With r²SCAN+rVV10, we obtain for a (001)-oriented film of PdGe (roughly 10 Å in thickness, outermost Ge sites occupied by Si) (remark: doubtful) an electronic DOS in a window of about ±0.2 eV centered on the Fermi energy of 0.538 states/eV per atom.
Calculations on a (11-20)-oriented surface of MgCaS2 (R-3m, no. 166) (5.7 Å slab) with DFT-PBEsol yield an electron affinity of 2.83 eV.
With DFT-PBEsol, we obtain for a substitutional hafnium impurity at the scandium site (Hf_Sc) in ScNaO2 (R-3m, no. 166) (+4.5% equibiaxial strain parallel to (0001), Hf doping level 25%) a unit cell dimension a of 3.292 Å, a cell parameter along the c axis of 16.02 Å, a mean dopant-site bond length (CN = 6) of 2.146 Å and a relative change in mean atomic volume of 0.832 %.
With r²SCAN+rVV10, we obtain for a substitutional antimony impurity at the silicon site (Sb_Si) (site 3 of 5) in Ge3Si5 (P3m1, no. 156) (1 of 20 replaced) a calculated largest gap near EF of 0.264 eV and a calculated energy separation between the highest filled and lowest empty states of 0.000 eV.
Calculations on a 2D form of rhombohedral MoS2 (3 ML) with DFT-HSE06 yield a calculated minimum vertical band gap of 2.243 eV.
Calculations on a neutral vacancy on the copper sublattice (V_Cu) (next to 9 Cu and 3 Pt) in Cu4Pt (R-3m, no. 166) (cell size N_atoms = 35) with DFT (LDA) yield an electronic DOS in a window of about ±0.4 eV centered on the Fermi energy of 0.337 states/eV per atom.
Calculations on a 2D form of Sn3CuO4 (Pmm2, no. 25) (2 ML) with r²SCAN+rVV10 yield a calculated energy band gap of 0.00 eV.
Calculations on Zn4ZrP2As2 (P4/mmm) with DFT-r2SCAN (remark: doubtful: it includes the strain energy of another functional's geometry) yield a formation enthalpy of -0.38 eV atom⁻¹.
Calculations on a neutral O interstitial in KNa4Cl5 (C2/m) (30-atom cell, from the pure elements) with DFT-r2SCAN yield an E_f of 1.28 eV.
With SCAN, we obtain for a substitutional hafnium impurity at the zirconium site (Hf_Zr) in C15 V2Zr (1 of 8 replaced) an electronic DOS in a window of about ±0.4 eV centered on the Fermi energy of 1.921 states/eV per atom.
With DFT-HSE06, we obtain for a 2D form of AlBP2 an electron affinity of 3.38 eV.
Calculations on the (11-20) surface of AlGaMgO4 (R3m) (4.8 Å film) with BLYP yield an electron affinity of 3.44 eV.
Calculations on a 2D form of SnCdI3Br (Cm, no. 8) (layer number N = 1) with rev-vdW-DF2 (remark: doubtful) yield a VBM depth below vacuum of 6.03 eV.
Calculations on the (110) surface of Ni2GeSi (Pmm2) (4.6 Å film) with DFT-PBEsol yield a work function Φ of 4.73 eV.
Calculations on a neutral vacancy on the gallium sublattice (V_Ga) (site 4 of 4) in Ga4Te2SeS (P3m1, no. 156) (relative to the pure elements, supercell of 32 atoms) with PET-OMat-S (machine-learned potential) (remark: doubtful: it includes the strain energy of another functional's geometry) yield an E_f of 1.56 eV.
Calculations on La3AgSiS7 (P63) with DFT-PBEsol yield an atomic volume of 22.1 Å³ per atom. Experimentally, La3AgSiS7 (P63) has a volume of 22.67 Å³/atom (293 K, diffraction).
Calculations on a (110)-oriented surface of chalcopyrite GaLiSe2 (4.2 Å slab) with DFT-PBEsol yield a surface energy γ of 0.28 J/m^2.
Calculations on Sn3Ge7 (Cm, no. 8) with DFT-PBE yield a unit cell dimension a of 14.10 Å, a unit-cell parameter b of 4.250 Å, a cell parameter along the c axis of 10.49 Å and a lattice parameter β (conventional cell) of 119.2 °.
With DFT-PBE, we obtain for a (11-20)-oriented surface of SnPbSTe (R3m, no. 160) (6.6 Å slab) an electron affinity of 3.98 eV.
With LAK, we obtain for Al4Ba (I4/mmm, no. 139) ((001) biaxial strain, ε∥ = +1.5%) an electronic DOS in a window of about ±0.4 eV centered on the Fermi energy of 0.236 states/eV per atom.
With DFT (LDA), we obtain for Li substituting for Ni in NiO (Fm-3m) (12.5% Li) (remark: not the ground state; doubtful) a maximum atom-resolved spin moment of 1.363 μB.
Calculations on a neutral vacancy on the titanium sublattice (V_Ti) in Ti2SiGe (C2/m, no. 12) (relative to the pure elements, supercell of 28 atoms) with PET-OMat-S (machine-learned potential) (remark: doubtful: the cell's symmetry or starting geometry may have kept it from a lower structure) yield an E_f of 1.81 eV.
Calculations on InScYN3 (Amm2, no. 38) with PET-MAD-S 1.6 (machine-learned potential) yield an atomic volume of 15.1 Å³ per atom.
With DFT-r2SCAN, we obtain for Mo2W3N5 (Cm, no. 8) a formation enthalpy of -0.27 eV atom⁻¹.